Q: What does PBE+rVV10L give for LaPdGa<sub>2</sub> (Cmmm) (uniaxial strain ε = -3% along [001])?
A: The near-Fermi-level density of states (DOS, window half-width ≈ 0.2 eV) is 0.661 states/eV per atom.

Q: What does PBEsol give for a freestanding sheet of WSSe (+1% in-plane biaxial strain)?
A: The elastic strain energy is 2.923 meV per atom and the mean in-plane 2D stress (positive = tensile) is 1.623 N/m.

Task: estimate the PBEsol result for Sr<sub>3</sub>HfSn<sub>2</sub>O<sub>9</sub> (P4/mmm) (remark: doubtful: it includes the strain energy of another functional's geometry).
Answer: formation enthalpy -2.65 eV atom⁻¹

Task: estimate the PW91 result for InZrCN (P4/mmm).
Answer: calculated bandgap 0.00 eV

Measurements on TiNi (Pm-3m) find a bulk modulus of 140 GPa (B2).
Q: What does PET-OMat-S (machine-learned potential) give for CsCl-type TiNi?
A: The K<sub>0</sub> is 154 GPa.

Q: What does SevenNet-l3i5 (machine-learned potential) give for monoclinic NiP<sub>2</sub> (C2/c)?
A: The Voigt–Reuss–Hill shear modulus is 48.32 GPa, the Young's modulus (Voigt–Reuss–Hill average) is 128.5 GPa, the Poisson's ratio ν<sub>H</sub> in the Hill approximation is 0.329, the longitudinal wave velocity of the polycrystalline aggregate is 6.487 km s⁻¹, the isotropic aggregate V<sub>S</sub> is 3.273 km s⁻¹ and the Debye temperature Θ<sub>D</sub> from the average sound velocity is 445.0 K.

Task: estimate the SevenNet-l3i5 (machine-learned potential) result for AgAuCu<sub>2</sub>Sn<sub>4</sub> (P3m1).
Answer: elastic constant C<sub>44</sub> 24.68 GPa, Poisson's ratio ν<sub>H</sub> in the Hill approximation 0.394, longitudinal wave velocity of the polycrystalline aggregate 3.183 km s⁻¹, isotropic aggregate V<sub>S</sub> 1.331 km s⁻¹ and Debye temperature Θ<sub>D</sub> from the average sound velocity 161.0 K

Q: What does PBEsol give for InBNSb (R3m) (uniaxial strain ε = +0.75% along [11-20])?
A: The atomic volume is 17.2 Å³ per atom.

When ZnSnO3 (R-3) is measured, the band gap is 3.7 eV (powder, optical absorption).
Q: What does PBE give for ZnSnO3 (R32)?
A: The calculated minimum direct band gap is 1.379 eV.

Q: What does LAK give for Sn<sub>3</sub>SSe<sub>5</sub> (R3) (biaxial ε<sub>∥</sub> = +0.75%, (0001) plane)?
A: The electron effective mass m* is 0.31 mₑ.

Q: What does PBE give for a freestanding sheet of Sn<sub>2</sub>GeS<sub>6</sub>?
A: The cell length a is 6.258 Å, the ⟨d<sub>NN</sub>⟩ is 2.483 Å and the distance between the outermost atomic planes is 2.899 Å.

Task: estimate the r2SCAN result for WRu<sub>2</sub> (P-3m1).
Answer: elastic constant C<sub>13</sub> 160.7 GPa, elastic constant C<sub>33</sub> 535.0 GPa, elastic constant C<sub>44</sub> 68.92 GPa, Poisson's ratio ν<sub>H</sub> in the Hill approximation 0.354, longitudinal wave velocity of the polycrystalline aggregate 5.492 km s⁻¹ and isotropic aggregate V<sub>S</sub> 2.609 km s⁻¹

Q: What does r2SCAN give for TiSi3O8 (P3m1) (+3% biaxial strain in the (10-10) plane)?
A: The atomic volume is 19.1 Å³ per atom.

Q: What does PBE+D3(BJ) give for SnPt2Te6 (P-3m1) (-1.6% uniaxial strain along [0001])?
A: The cell length a is 4.105 Å, the lattice parameter c is 15.91 Å, the volumetric mass density is 9.112 g cm⁻³, the ⟨d<sub>NN</sub>⟩ is 2.804 Å, the distance from tellurium to the closest atom in its first coordination shell is 2.706 Å and the maximum first-shell Te–neighbour separation r<sub>max</sub> is 3.317 Å.

Task: estimate the PBEsol result for VS<sub>2</sub> (Pnnm).
Answer: volumetric mass density 4.105 g cm⁻³, ⟨d<sub>NN</sub>⟩ 2.312 Å, cell length a 5.069 Å, length of lattice vector b 5.854 Å, lattice parameter c 3.137 Å and shortest interatomic distance involving V 2.312 Å

Task: estimate the PBE result for La<sub>2</sub>Ag<sub>4</sub>AlGa (R-3m).
Answer: atomic volume 22.7 Å³ per atom

Task: estimate the PBEsol result for a sheet of Sb2Se3.
Answer: electron effective mass m* 0.12 mₑ

Task: estimate the PW91 result for BiSb (R3m) (uniaxial strain ε = +4.5% along [0001]).
Answer: lowest zone-center optical phonon frequency (negative if imaginary) 99.60 cm-1

Task: estimate the rigid-ion Morse (force field) result for α-Li<sub>2</sub>O (biaxial ε<sub>∥</sub> = +2%, (111) plane).
Answer: elastic strain energy 4.578 meV per atom and average of the two in-plane principal stresses (tension taken as positive) 4.304 GPa

Task: estimate the LDA result for Co<sub>2</sub>Pd (P-3m1) (uniaxial strain ε = +0.75% along [0001]).
Answer: calculated bandgap 0.00 eV

Task: estimate the PBE result for NiCu2Al (Cmmm) (+3% biaxial strain in the (010) plane, other dimensions held).
Answer: near-Fermi-level density of states (DOS, window half-width ≈ 0.2 eV) 0.551 states/eV per atom, Fermi-surface average of v<sub>F</sub> 4.501 10⁵ m/s, elastic strain energy 18.02 meV per atom and average of the two in-plane principal stresses (tension taken as positive) 7.567 GPa

Q: What does SCAN give for LuNbO<sub>4</sub> (P2/c)?
A: The calculated minimum direct band gap is 4.021 eV.

Q: What does r2SCAN give for ScInZn<sub>2</sub>Al<sub>2</sub>O<sub>8</sub> (Pm) (P = 3 GPa)?
A: The electron effective mass m* is 0.34 mₑ.

When unstrained SnO2 (P42/mnm) is measured, the volume is 11.91 Å³/atom (diffraction).
Task: estimate the PBE result for cassiterite (SnO<sub>2</sub>) (biaxial ε<sub>∥</sub> = +1%, (001) plane).
Answer: atomic volume 12.8 Å³ per atom